Simulation summary

DFT-PBEsol predicts that TaZrSi2 in R-3m (on the lattice of TaNbSi2) has an average distance from each atom to its closest neighbor of 2.531 Å and a mean bond length between the Zr site and its 6 nearest neighbours of 2.590 Å. DFT-PBEsol gives SrPbTi2O6 in Pmm2 (+2.4% biaxial strain in the (100) plane) a longest center-to-vertex distance in the Pb coordination polyhedron of 2.542 Å and a strain component in the direction normal to (100) of -1.516 %. GLLB-SC gives HgZn2S2Se in Imm2 a harmonic mean of the directional hole effective masses of 0.289 m_e. SevenNet-0 (machine-learned potential) gives SnTi2O6 in C222 a heat of formation of -2.49 eV/atom. PBE0 predicts that GeSi3 in P-3m1 has a calculated direct band gap of 2.009 eV. BLYP predicts that GaInAsBi in Pmm2 (remark: doubtful) has a density of states within about 0.2 eV of the Fermi energy of 0.080 states/eV per atom. DFT-r2SCAN predicts that cotunnite-type TiO2 in Pnma has a static dielectric constant ε0 of 40.1. In the lab, TiO2 (phase not stated) shows a static permittivity of 100 (same at 1 MHz). DFT-PBE gives EuPbTe2 in R-3m a highest spin magnetic moment among all atomic sites of 6.637 μB. GW (G₀W₀@PBEsol) gives Li2ZrTeO6 in R3 (+1.6% biaxial strain in the (0001) plane) a calculated direct band gap of 5.125 eV. DFT-PBE gives MnFe2Co in R-3m (-2% uniaxial strain along [11-20]) (remark: doubtful) a magnetic moment of 0.93 μ_B/atom. HSE06@PBE predicts that ordered Ga0.75Al0.25N in Cm (+2% biaxial strain in the (001) plane, other dimensions held) has a calculated direct band gap of 3.088 eV. Experimentally, Ga0.75Al0.25N (alloy, P63mc) has a band gap of 3.95 eV (film, 106 nm, 300 K, spectroscopic ellipsometry). PET-MAD-S 1.6+D3(BJ) (machine-learned potential) gives S in P3221 (-1.5% uniaxial strain along [1-100]) (remark: without LO-TO splitting) an ω_max(Γ) of 457 cm^-1. Measurements on unstrained S (orthorhombic (rhombic), Fddd) find a highest zone-centre phonon of 477 cm⁻¹ (100 K, Raman-active Ag internal mode, Raman scattering). DFT-HSE06 gives YGaAl4N6 in Cm (on the lattice of ScGaAl4N6) a calculated direct band gap of 4.587 eV. DFT-PBEsol gives monoclinic WO3 in P21/c (remark: doubtful) an electron effective mass m* of 0.44 m_e. Experimentally, it has an electron mass of 0.9 m_e (298 K, approximate value). DFT (LDA) predicts that SnGe2SeTe2 in P3m1 (+5.4% shear strain between [0001] and [1-100]) has an E_strained − E_unstrained of 10.26 meV atom⁻¹ and a shear stress of 2.306 GPa. DFT-PBE predicts that ordered In0.5GaAl0.5Se3 in R3 (remark: doubtful) has a density of states within about 0.2 eV of the Fermi energy of 0.019 states/eV per atom. MS2 predicts that VCo3Si8 in Cmmm has a density of states within about 0.4 eV of the Fermi energy of 0.440 states/eV per atom. DFT-PBE predicts that zinc-blende GaAs (+1.5% biaxial strain in the (001) plane, other dimensions held) has an E_strained − E_unstrained of 4.320 meV atom⁻¹ and an average in-plane stress (tensile positive) of 1.896 GPa. DFT-PBE predicts that NaBiSn2O6 in R3 (at 4 GPa) has an electron effective mass m* of 0.90 m_e. DFT-PBEsol predicts that ilmenite-type ZnMnO3 has a V/N of 9.7 Å^3/atom. CHGNet 0.3.0 (machine-learned potential) gives SrFe2TiO6 in P4/mmm an elastic stiffness constant C44 of 61.20 GPa, a Poisson's ratio (Voigt–Reuss–Hill average) of 0.325, a polycrystalline longitudinal elastic wave velocity vl of 7.417 km s⁻¹, a polycrystalline shear wave velocity of 3.779 km s⁻¹ and an elastic Debye temperature θD of 563.3 K. DFT-PBE gives ordered PbSe0.125Te0.875 in C2/m (+1.6% uniaxial strain along [010]) a unit cell dimension a of 30.08 Å, a lattice parameter b of 4.687 Å, a unit-cell edge length c of 7.964 Å, a theoretical density of 7.814 g cm⁻³, an average distance from each atom to its closest neighbor of 3.237 Å and a shortest Pb–neighbor distance in the first coordination shell of 3.151 Å. DFT-PBEsol predicts that WAlN2 in P3m1 (+1.2% biaxial strain in the (0001) plane) has a density of states within about 0.2 eV of the Fermi energy of 0.680 states/eV per atom, an average band velocity magnitude at EF of 2.437 10⁵ m/s, an E_strained − E_unstrained of 3.976 meV atom⁻¹ and an average in-plane stress (tensile positive) of 5.185 GPa. MACE-MPA-0 (machine-learned potential) gives CuCdS2 in P-4m2 (at 2 GPa) a V/N of 21.0 Å^3/atom.